Calculated properties

tetragonal GaCuF2Cl2 (P4mm), in the CuInF2Cl2 lattice | PBE+D3(BJ) | D(E) averaged from about 0.2 eV below to about 0.2 eV above EF 0.305 states/eV per atom
GeSi2O6 (C222), +3.6% biaxial strain in the (100) plane | PBE0@PBE | calculated lowest direct bandgap 6.902 eV
monoclinic SnGe (Pm) | PBE | D(E) averaged from about 0.4 eV below to about 0.4 eV above EF 0.082 states/eV per atom
AgF (Pm-3m) | WC | average volume per atom 12.9 Å3/atom; vs lab value: AgF (Fm-3m): volume 14.89 Å³/atom (diffraction)
cubic NbTiLaKO6 (F-43m), -0.8% axial strain in the [111] direction | PBEsol | D(E) averaged from about 0.2 eV below to about 0.2 eV above EF 0.208 states/eV per atom | strain-induced change in total energy 0.580 meV/atom | uniaxial stress (tension positive) -1.740 GPa
monoclinic PtTi3Ge4 (Pm) | PBEsol | mean distance between the germanium site and the 9 closest atoms 2.709 angstrom
CaGeMoO6 (P312) | PET-MAD-S 1.6 (machine-learned potential) | elastic stiffness coefficient c44 42.13 GPa | Hill-averaged Poisson ratio 0.312 | longitudinal sound velocity vl (polycrystalline) 6.303 km s⁻¹ | polycrystalline transverse sound velocity 3.297 km s⁻¹ | elastic-constant Debye temperature TD 475.9 K
L21 GaNi2Ti | PBEsol | average volume per atom 12.3 Å3/atom; vs lab value: volume 12.71 Å³/atom (diffraction)
Pd6GeSi2 (P-6), +3% biaxial strain in the (0001) plane | PBE | calculated E_gap 0.00 eV
cubic Ni2FeO4 (Fd-3m), (001)-plane biaxial strain: +1.6%, cell clamped out of plane | PBE (remark: doubtful) | mean nearest-neighbour distance 1.877 angstrom | shortest O–X distance (X in the first shell) 1.825 angstrom | largest O–ligand distance in the first coordination shell 2.028 angstrom
tetragonal Ti2TaBa3O9 (P4/mmm), +1% equibiaxial strain in (001) | MACE-MPA-0 (machine-learned potential) | strain-induced change in total energy 2.489 meV/atom | average in-plane normal stress (+ tensile, − compressive) 2.859 GPa
D022-Ga3Ti | PBEsol | D(E) averaged from about 0.2 eV below to about 0.2 eV above EF 0.354 states/eV per atom | mean Fermi velocity ⟨vF⟩ 5.553 10⁵ m/s
hexagonal Al2B2N3P (P-6m2) | LDA | formation energy from the elements -0.45 eV per atom
rhombohedral AlGaIn3P5 (R3m) | r2SCAN | calculated lowest direct bandgap 1.202 eV
half-Heusler BiPtGd | CHGNet 0.3.0 (machine-learned potential) | min. optical phonon freq. at Γ (imag. as negative) 71.41 cm⁻¹
monoclinic Pt4S3Se3Te2 (Pm), +1.6% axial strain in the [010] direction | PBEsol | largest Pt–ligand distance in the first coordination shell 2.670 angstrom | average strain perpendicular to the loading direction -0.797 %
orthorhombic Ti2SiGe (Pmmm) | PBE (remark: without LO-TO splitting) | top zone-centre optical mode 356 cm⁻¹
hexagonal TiBaO3 (P6_3/mmc) | r2SCAN | formation energy from the elements -3.28 eV per atom; vs lab value: TiBaO3 (P4mm): formation enthalpy -3.441 eV/atom (298 K, Barin's thermochemical tables)
tetragonal ZnAgLa2Sb4 (P-4m2), -1% equibiaxial strain in (001) | r2SCAN | D(E) averaged from about 0.2 eV below to about 0.2 eV above EF 0.185 states/eV per atom | strain-induced change in total energy 1.946 meV/atom | average in-plane normal stress (+ tensile, − compressive) -1.148 GPa
cubic NiSi2 (Fm-3m), at a pressure of 3 GPa | PBEsol | D(E) averaged from about 0.2 eV below to about 0.2 eV above EF 0.296 states/eV per atom | mean Fermi velocity ⟨vF⟩ 6.530 10⁵ m/s
trigonal AlInSb2 (P3m1), +1.2% equibiaxial strain in (0001) | PBE | lattice parameter along the a axis 4.586 angstrom | lattice parameter c 7.427 angstrom | density ρ 4.730 g cm⁻³ | mean nearest-neighbour distance 2.756 angstrom | shortest Al–X distance (X in the first shell) 2.707 angstrom | largest Al–ligand distance in the first coordination shell 2.771 angstrom
Ho5Fe6Co15C4 (P6/mmm) | PBE | formation energy from the elements -0.14 eV per atom
InP (P-6m2) | LDA | average volume per atom 20.5 Å3/atom; vs lab value: InP (F-43m): volume 25.27 Å³/atom (diffraction)
WO3 (P-421m), -1.2% biaxial strain in the (001) plane | r2SCAN | average volume per atom 13.9 Å3/atom; vs lab value: unstrained WO3 (P21/c): volume 13.24 Å³/atom (diffraction)